2H-GaAs was studied in r2SCAN, where its volume equals 22.9 A^3/atom. Experiment gives GaAs (F-43m) a volume of 22.59 Å³/atom (diffraction).
AgCuSn (space group I4mm) (at 16 GPa) was studied in PET-OMat-S (machine-learned potential), where its volume equals 15.8 A^3/atom.
Within PBE, tetragonal NbTaK2O6 (space group P4mm) (-1.5% uniaxial strain parallel to [100]) is found to have a volume of 13.2 A^3/atom.
monoclinic TaInS2Se2 (space group Pm) was studied in r2SCAN+D3(BJ), where its volume equals 24.2 A^3/atom.
Within PET-OMAD-S+D3(BJ) (machine-learned potential), rhombohedral Sn3SSe5 (space group R3) ((0001) biaxial strain, ε = +0.75%) is found to have a volume of 23.1 A^3/atom.
Within PBE, rock-salt RbBr (space group Fm-3m) is found to have a volume of 43.3 A^3/atom. As measured, it has a volume of 40.65 Å³/atom (diffraction).
Within PBE, Ho2Co7B3 (space group P6/mmm) is found to have a volume of 11.5 A^3/atom.
Tm3Fe3Bi4 (space group Fdd2) was studied in PBE, where its volume equals 23.6 A^3/atom.
monoclinic In3PAsBi (space group Pm) was studied in PBE, where its volume equals 31.7 A^3/atom.
Within PBEsol, rhombohedral Mo2As2O (space group R-3m) (-1.5% uniaxial strain parallel to [0001]) is found to have a volume of 19.3 A^3/atom.
Within LDA, tetragonal In2Te5 (space group I4/m) (+0.75% uniaxial strain parallel to [001]) is found to have a volume of 33.0 A^3/atom. Experiment gives unstrained In2Te5 (C2/c) a volume of 35.19 Å³/atom (diffraction).
orthorhombic PtCoFe2 (space group Pmmm) was studied in EAM (force field), where its volume equals 11.9 A^3/atom.
orthorhombic Sn3Si5 (space group Cmm2) was studied in SCAN, where its volume equals 25.0 A^3/atom.
monoclinic Si5C3Ge2 (space group Cm) (+1.2% uniaxial strain parallel to [001]) was studied in PET-OMat-S (machine-learned potential), where its volume equals 14.2 A^3/atom.
La4PbSb2 (space group I-42d) was studied in SevenNet-0 (machine-learned potential), where its volume equals 33.4 A^3/atom.
trigonal Ga2SiTe (space group P3m1) ((0001) biaxial strain, ε = -1%) was studied in PBE+D3(BJ), where its volume equals 25.4 A^3/atom.